DFT results

LiCaZn12 (Fm-3c), spin-orbit: if heavy by phonons alone in r2SCAN, at 300 K → phonon-limited resistivity at 300 K in r2SCAN, with any correction for spin-orbit coupling 23.41 μΩ cm, mean free path of electrons at 300 K in r2SCAN, with any correction for spin-orbit coupling 13.7 nm
Co3Ga3O8 (P4332) by r²SCAN → bulk modulus 205 GPa
Al2 C5 Ta4 (P3̄m1) by PBEsol → theoretical band gap 0.00 eV
Cs2O (Pn-3m) by r2SCAN+rVV10 → formation energy -0.85 eV/atom; vs observed: Cs2O (R-3m): formation enthalpy -82.1 kcal/mol (298 K)
O7 Pb1 Ti3 (Cm) by HSE06 → electronic permittivity 5.50, lowest optical vibration at Γ -16 cm⁻¹, highest vibration at Γ, with the longitudinal shift 863 cm⁻¹
ordered SbTe₀.₅S₂.₅ (Cmcm) by HSE06+D3 → theoretical least direct gap 0.74 eV, density 3.88 g/cm³, energy above competing phases 161 meV/atom
Cu1 Li1 O2 (R3̄m) by harmonic phonons (r2SCAN+U+rVV10, with PBEsol+U's Born charges) → lowest optical phonon at Γ (negative if imaginary) by r2SCAN+U 257 cm⁻¹, highest phonon at Γ without the LO shift by r2SCAN+U 538 cm⁻¹, lowest phonon among the waves that double the cell (negative if imaginary) by r2SCAN+U 87 cm⁻¹, most imaginary phonon (negative, or 0 if there is none) by r2SCAN+U 0 cm⁻¹, top of the phonon spectrum by r2SCAN+U 590 cm⁻¹, mean phonon frequency by r2SCAN+U 367 cm⁻¹
In1 Nb2 Zr2 (I4/mmm) by r²SCAN → density 7.69 g/cm³, energy above competing phases 53 meV/atom, cohesive energy 5.47 eV/atom, states at Fermi level 1.00 per eV per atom
Ag2 Li1 Sb1 (I4/mmm) by r²SCAN → net magnetic moment 0.00 μB/atom
O6 Pd1 Ta2 (Immm) by r2SCAN+rVV10 → density 8.57 g/cm³, energy above competing phases 81 meV/atom, cohesive energy 6.74 eV/atom
(0001) Cd1 Cl2 surface (P3̄m1) by r2SCAN+rVV10 → ionization energy 8.34 eV
Be3As2 (P-1) by r²SCAN → formation energy -0.15 eV/atom
La1 O4 Ta1 (C2/c) by r²SCAN → volume 13.8 Å³/atom; vs observed: La1 O4 Ta1 (Cmc21): volume 13.61 Å³/atom (diffraction)
B1 Dy3 Pb1 (Pm3̄m), gap: HSE06, wavelength: 384, period: 106, width: 32, height: 158 by r2SCAN, with independent particles → film's refractive index n at 384 nm 3.64, film's extinction coefficient k at 384 nm 2.76
Al2 Ba1 O4 (P1) by r²SCAN → density 4.11 g/cm³, cohesive energy 6.25 eV/atom; vs observed: Al2 Ba1 O4 (P63): density 3.99 g/cm³
As1 Ca2 Cs2 Mo2 O12 Rb1 (C2/c) by r²SCAN → shear modulus 24 GPa, Young's modulus 62 GPa
Ba2 F1 N4 Rb1 Zr2 (I4/mmm) by r²SCAN → density 5.24 g/cm³, cohesive energy 5.39 eV/atom
alpha-NaAlO₂ (R3̄m) by r²SCAN → electronic permittivity by r2SCAN 2.79
ordered MgSe₀.₅S₀.₅ (R3̄m) by HSE06 with spin-orbit coupling where it matters, over all directions → mean electron effective mass 0.50 m_e
As1 Ni1 Y1 (P6₃/mmc) by PBEsol → bulk modulus 119 GPa
B4AsP3 (P-43m) by HSE06 → net magnetic moment 0.00 μB/atom
C4 N1 Nb4 Sc1 (I4/mmm) by PBEsol → net magnetic moment 0.00 μB/atom
K4 S2 Se1 Zn1 (P2₁/c) by HSE06 → volume 30.4 Å³/atom
Au1 P3 Si2 (Cmc2₁), gap: own, wavelength: 1310, thickness: 500 by r2SCAN with independent particles and HSEsol's gap → spread of the onset of absorption between polarisations 0.05 eV, absorption coefficient at 1310 nm 0.00 per μm, limiting solar efficiency of a film 500 nm thick 21.5 %, electronic permittivity by independent particles 13.24